Simulation summary

When CaSiN2 (Pbca) is measured, the volume is 12.11 Å³/atom (150 K, diffraction). Calculations on CaSiN2 (space group Pbca) with optB88-vdW yield a mean atomic volume of 12.2 A^3/atom.
With BEEF-vdW, we obtain for MgBr2 (space group P-3m1) a mean atomic volume of 29.3 A^3/atom.
As measured, CaAl4O7 (C2/c) has a volume of 12.43 Å³/atom (diffraction). With PET-OMat (a learned potential that was trained on PBE), at its own relaxed structure and not DFT's, we obtain for CaAl4O7 (space group C2/c) a mean atomic volume of 12.8 A^3/atom.
In experiments on Cr2Ti (P63/mmc), the volume is 14.05 Å³/atom (diffraction). Calculations on C14 Laves phase Cr2Ti with DFT-LDA yield a mean atomic volume of 12.6 A^3/atom.
As measured, YS (Fm-3m) has a volume of 20.65 Å³/atom (diffraction). Calculations on rock-salt YS (space group Fm-3m) with BLYP yield a mean atomic volume of 22.2 A^3/atom.
In experiments on LaInO3 (Pnma), the volume is 13.97 Å³/atom (295 K, diffraction). Calculations on orthorhombic LaInO3 (space group Pnma) with DFT (PBEsol) yield a mean atomic volume of 13.9 A^3/atom.
When NaIO4 (I41/a) is measured, the volume is 14.18 Å³/atom (diffraction). Calculations on scheelite-type NaIO4 (space group I41/a) with HSE06 hybrid DFT yield a mean atomic volume of 14.4 A^3/atom.
With BEEF-vdW, we obtain for ordered In0.5Al0.5P (space group I-42d) a mean atomic volume of 23.5 A^3/atom.
Experiment gives FeSO4·H2O (C2/c) a volume of 10.12 Å³/atom (298 K, diffraction). Calculations on szomolnokite (FeSO4·H2O) (space group C2/c) with HSE06 hybrid DFT yield a mean atomic volume of 10.4 A^3/atom.
As measured, Be4B (P4/nmm) has a volume of 8.00 Å³/atom (diffraction). Calculations on Be4B (space group P4/nmm) with DFT (PBEsol) yield a mean atomic volume of 7.8 A^3/atom.
As measured, SnS (Pnma) has a volume of 24.19 Å³/atom (diffraction). Calculations on α-SnS (space group Pnma) with optB88-vdW yield a mean atomic volume of 25.4 A^3/atom.
Experiment gives NiTe2 (P-3m1) a volume of 22.94 Å³/atom (diffraction). Calculations on 1T-NiTe2 (space group P-3m1) with LAK yield a mean atomic volume of 26.2 A^3/atom.
As measured, KN3 (I4/mcm) has a volume of 16.62 Å³/atom (diffraction). With DFT-LDA, we obtain for tetragonal KN3 a mean atomic volume of 14.7 A^3/atom.
Measurements on FeAl2O4 (Fd-3m) find a volume of 9.69 Å³/atom (diffraction). Calculations on FeAl2O4 (space group Fd-3m) with DFT (PBE) yield a mean atomic volume of 9.9 A^3/atom.
With LAK, we obtain for Hf3Si2 (space group P4/mbm) a mean atomic volume of 18.4 A^3/atom.
In experiments on CsScSe2O6 (Pnma), the volume is 17.12 Å³/atom (298 K, diffraction). With DFT (PBE), we obtain for CsScSe2O6 (space group Pnma) a mean atomic volume of 18.5 A^3/atom.
Experiment gives BiTlS2 (R-3m) a volume of 26.59 Å³/atom (295 K, diffraction). With rev-vdW-DF2, we obtain for BiTlS2 (space group R-3m) a mean atomic volume of 27.1 A^3/atom.
Calculations on YbNaP2S6 (space group P-1) with HSE06 hybrid DFT yield a mean atomic volume of 22.6 A^3/atom.
As measured, Au2V (Cmcm) has a volume of 15.93 Å³/atom (diffraction). Calculations on Au2V (space group Cmcm) with DFT-LDA yield a mean atomic volume of 15.2 A^3/atom.
Experiment gives BiVO8Se2 (P21/c) a volume of 13.71 Å³/atom (293 K, diffraction). Calculations on BiVO8Se2 (space group P21/c) with optB88-vdW yield a mean atomic volume of 13.9 A^3/atom.
In the lab, Ga2BaSi2O8 (C2/c) shows a volume of 14.71 Å³/atom (diffraction). With BLYP, we obtain for Ga2BaSi2O8 (space group C2/c) a mean atomic volume of 15.6 A^3/atom.
In the lab, ZrO2 (P42/nmc) shows a volume of 11.16 Å³/atom (diffraction). Calculations on ZrO2 (space group P42/nmc) with PBE0 yield a mean atomic volume of 11.2 A^3/atom.
With PBE0, we obtain for Rh2Si (space group Pnma) a mean atomic volume of 12.9 A^3/atom.
Experiment gives Ba2YInTe5 (Cmc21) a volume of 35.49 Å³/atom (153 K, diffraction). With BEEF-vdW, we obtain for Ba2YInTe5 (space group Cmc21) a mean atomic volume of 38.2 A^3/atom.
As measured, Be2BO4H (Pbca) has a volume of 8.25 Å³/atom (diffraction). Calculations on Be2BO4H (space group Pbca) with B3LYP yield a mean atomic volume of 8.4 A^3/atom.
Calculations on Au2HfAl (space group Fm-3m) with r2SCAN meta-GGA yield a mean atomic volume of 17.7 A^3/atom.
Experiment gives Ca5B3O9F (Cm) a volume of 12.59 Å³/atom (diffraction). Calculations on Ca5B3O9F (space group Cm) with LAK yield a mean atomic volume of 12.7 A^3/atom.
In experiments on CdSb (Pbca), the volume is 28.46 Å³/atom (diffraction). With optB86b-vdW, we obtain for CdSb (space group Pbca) a mean atomic volume of 29.2 A^3/atom.
Experimentally, KIO4 (I41/a) has a volume of 17.49 Å³/atom (diffraction). Calculations on scheelite-type KIO4 with revPBE yield a mean atomic volume of 20.8 A^3/atom.
Experimentally, FeBO3 (R-3c) has a volume of 8.95 Å³/atom (diffraction). With DFT-LDA, we obtain for calcite-type FeBO3 a mean atomic volume of 7.5 A^3/atom.
Measurements on Ti (P63/mmc) find a volume of 17.64 Å³/atom (diffraction). Calculations on alpha-Ti (space group P63/mmc) with PBE+D3 yield a mean atomic volume of 16.5 A^3/atom.
As measured, Au (Fm-3m) has a volume of 16.88 Å³/atom (293 K, diffraction). Calculations on Au with SCAN yield a mean atomic volume of 17.1 A^3/atom.